Crystal & Symmetry & Case & Theory & Remark & Result & experiment \\
\hline
PtGe & P6$_3$/mmc & - & LAK & - & calculated VBM–CBM gap 0.00 eV & PtGe (Pnma): band gap 0 eV (a metal, no gap) \\
Ge & - & - & GFN1-xTB (tight binding) & - & volume per atom 24.4 Å3/atom & volume 22.64 Å³/atom (298 K, diffraction) \\
PtNi$_3$Si$_4$ & Pm & +1% biaxial strain in the (001) plane & LAK & - & calculated VBM–CBM gap 0.00 eV & - \\
WC-type MoN & - & - & DFT (PBE) & - & volume per atom 10.2 Å3/atom & MoN (P63mc): volume 10.01 Å³/atom (diffraction) \\
Ba2ZrTiO6 & P4/mmm & +3% uniaxial strain along [110] & revTPSS & doubtful & CBM effective mass 0.70 mₑ & - \\
beta-AlNi & - & - & CHGNet 0.3.0 (machine-learned potential) & - & polycrystalline P-wave velocity 5.657 km/s; transverse elastic wave velocity in the polycrystal 1.952 km/s; elastic Debye temperature θ$_D$ 288.4 K & - \\
Al$_3$PAs$_2$ & C222$_1$ & - & DFT (PBE) & - & directionally averaged hole effective mass (harmonic mean) 0.267 mₑ; energy per atom referenced to the I$\bar{4}$m2 atomic arrangement -2.116 meV per atom & - \\
ScPb2NbO6 & Pmm2 & - & DFT (PBE) & doubtful & directionally averaged hole effective mass (harmonic mean) 0.525 mₑ & - \\